{"compound": "Sc2MnS4Cl2", "space_group": "No. 139", "method": "LDA", "near-Fermi-level density of states (DOS, window half-width ≈ 0.2 eV) [states/eV per atom]": 0.494, "spin polarisation near the Fermi level [%]": 86.86, "maximum local spin moment [μ_B]": 3.607}
{"compound": "VCrCl6", "system": "sheet, +1% uniaxial strain in its plane, at right angles to a shortest lattice vector", "method": "PBE", "total magnetic moment per atom [μB/atom]": 0.62}
{"compound": "Ge8S3Se5", "space_group": "C2/m", "system": "at 1 GPa", "method": "r2SCAN", "largest Ge–ligand distance in the first coordination shell [Å]": 2.792, "relative volume change [%]": -1.546}
{"compound": "zinc-blende InP", "space_group": "F-43m", "system": "+2.4% biaxial strain in the (110) plane", "method": "HSE06", "calculated min. direct gap [eV]": 0.709, "experiment": "unstrained InP (cubic (-43m), F-43m): band gap = 1.35 eV"}
{"compound": "TiTaGe2", "space_group": "No. 123", "method": "SCAN", "near-Fermi-level density of states (DOS, window half-width ≈ 0.2 eV) [states/eV per atom]": 0.756, "average v_F [10⁵ m/s]": 4.289}
{"compound": "ordered Ta0.5Nb0.5N", "space_group": "No. 44", "method": "PET-OMat-S (machine-learned potential)", "formation energy per atom [eV atom⁻¹]": -1.12}
{"compound": "TaVSe5", "space_group": "No. 107", "system": "under an applied pressure of 4 GPa", "method": "CHGNet 0.3.0 (machine-learned potential)", "remark": "doubtful: it relaxed to a cell whose proportions differ from the given one's by over 8%", "cell volume per atom [Å³/atom]": 32.2}
{"compound": "Al4N3P", "space_group": "P-6m2", "method": "PBE+D3(BJ)", "remark": "doubtful: the cell is unstable against strain in DFT", "stiffness matrix element C11 [GPa]": 162.8, "stiffness matrix element C12 [GPa]": 292.8, "stiffness matrix element C13 [GPa]": 40.63, "stiffness matrix element C33 [GPa]": 62.75, "stiffness matrix element C44 [GPa]": 22.97}
{"compound": "rosiaite-type lead metaantimonate", "method": "PBEsol", "cell volume per atom [Å³/atom]": 14.7, "experiment": "volume = 14.49 Å³/atom (diffraction)"}
{"compound": "Mn6RuPtC2", "space_group": "No. 123", "method": "PBEsol", "remark": "doubtful", "total magnetic moment per atom [μB/atom]": 0.77}
{"compound": "PbZnSSe", "space_group": "R3m", "method": "vdW-DF-cx", "cell volume per atom [Å³/atom]": 22.1}
{"compound": "SrSnO2", "space_group": "No. 11", "method": "PBE", "effective mass of electrons [mₑ]": 0.97}
{"compound": "Ga-jadeite (NaGaSi2O6)", "system": "uniaxial [010] strain of +2.25%, laterally clamped", "method": "PBE", "calculated min. direct gap [eV]": 4.022}
{"compound": "S (sulfur)", "space_group": "No. 221", "system": "+1% axial strain in the [111] direction", "method": "TPSS", "near-Fermi-level density of states (DOS, window half-width ≈ 0.2 eV) [states/eV per atom]": 0.474, "average v_F [10⁵ m/s]": 14.80}
{"compound": "cubic CsPbBr3", "space_group": "Pm-3m", "method": "HSE06@PBE", "calculated min. direct gap [eV]": 2.381}
{"compound": "MnTe (manganese telluride)", "space_group": "No. 225", "system": "under an applied pressure of 3 GPa", "method": "PBE", "calculated VBM–CBM gap [eV]": 0.00, "experiment": "MnTe (hexagonal, P63/mmc) at ambient pressure: optical gap = 1.35 eV (80 K, optical absorption)"}